Experimentally, ZrPtGe (Pnma) has a volume of 16.91 Å³/atom (295 K, diffraction). When zirconium platinum germanide (ZrPtGe) (space group P63mc, hexagonal) is calculated with r2SCAN meta-GGA, the mean atomic volume is 18 A^3/atom.
When the Ti-Pt-Ni-Al compound TiPtNiAl (space group F-43m, cubic) is calculated with HSE06 hybrid DFT, the mean atomic volume is 14 A^3/atom.
When PNO2F6 (space group Cmmm, orthorhombic) is calculated with r2SCAN+D3(BJ) (remark: doubtful: two programs disagree under rVV10), the mean atomic volume is 12 A^3/atom.
We ran DFT-LDA on the Ba-Ag-Ga compound BaAg2Ga3 (space group P6/mmm, hexagonal) and found that its mean atomic volume is 20 A^3/atom.
We ran HSE06 hybrid DFT on SrCdOTe (space group P63mc, hexagonal) and found that its mean atomic volume is 26 A^3/atom.
We ran DFT (PBEsol) on lithium yttrium palladium silicide (LiYPdSi) (space group F-43m, cubic) and found that its mean atomic volume is 16 A^3/atom.
When sodium zinc gallium oxide (NaZn2GaO4) (space group I-42m, tetragonal) is calculated with CHGNet 0.3.0 (machine-learned potential), the mean atomic volume is 13 A^3/atom.
When BaSrCa2O2Te2 (space group P3m1, trigonal) ((0001) biaxial strain, ε = +3.6%) is calculated with r2SCAN meta-GGA, the mean atomic volume is 31 A^3/atom.